Calculated properties

GAM predicts that Ag2Pb3 [P6_3/mmc, no. 194] has a N(E) within ~0.2 eV of EF of 0.460 states/eV per atom. HSE gives O2P [I4_1/amd, no. 141] a N(E) within ~0.2 eV of EF of 0.186 states/eV per atom. M06-SX gives PtTiGeSi [P4mm] a N(E) within ~0.2 eV of EF of 0.459 states/eV per atom and an average Fermi velocity of 6.411 10⁵ m/s. vdW-DF2 predicts that Fe2Ta3Zr2 [C2/m, no. 12] (+2.4% biaxial strain in the (001) plane, other dimensions held) has a N(E) within ~0.2 eV of EF of 1.013 states/eV per atom. OFR2 gives A15 AuTa3 a N(E) within ~0.2 eV of EF of 1.458 states/eV per atom. MS-B86bl gives FePtRh [I4mm, no. 107] (remark: not the ground state) a N(E) within ~0.2 eV of EF of 1.219 states/eV per atom, an average Fermi velocity of 3.428 10⁵ m/s, a spin polarization ratio near the Fermi energy of 14.67 % and a maximum local spin moment of 3.064 μ_B. r²SCAN predicts that Au6Ba2GeSi [P4mm, no. 99] (at 6 GPa) (remark: doubtful: the k-mesh, or the interpolation on it, may be too coarse) has a N(E) within ~0.2 eV of EF of 0.414 states/eV per atom. MGGAC gives Ni6SnSr2 [C2/m, no. 12] (-1% uniaxial strain along [100]) a N(E) within ~0.2 eV of EF of 0.784 states/eV per atom. As measured, Au2Si2U (I4/mmm) has an ordered moment of 0.9 μB (for U, give or take 0.1, in an up-up-down pattern of equal moments, at 2 K, by neutron diffraction and magnetisation, on a single crystal). LDA (VWN) predicts that Au2Si2U [P4/nmm, no. 129] (remark: not the ground state) has a N(E) within ~0.2 eV of EF of 2.151 states/eV per atom, a spin polarization ratio near the Fermi energy of 84.26 % and a maximum local spin moment of 2.231 μ_B. GGA-PBEsol predicts that Co4FeNi4 [I4/mmm, no. 139] has a N(E) within ~0.2 eV of EF of 1.025 states/eV per atom, a spin polarization ratio near the Fermi energy of -67.96 % and a maximum local spin moment of 2.573 μ_B. GGA-PBEsol predicts that Al2Cu4Ni [R-3m, no. 166] (+2.4% uniaxial strain along [11-20], other dimensions held) has a N(E) within ~0.2 eV of EF of 0.376 states/eV per atom, a strain-induced change in total energy of 4.283 meV atom⁻¹ and a σ (uniaxial, tension positive) of 4.700 GPa. GGA-PBEsol predicts that Sc2TiNbGe2 [P-4m2] (+3% biaxial strain in the (001) plane, other dimensions held) has a N(E) within ~0.2 eV of EF of 0.803 states/eV per atom, a strain-induced change in total energy of 23.17 meV atom⁻¹ and a mean in-plane stress σ∥ (positive = tensile) of 6.778 GPa.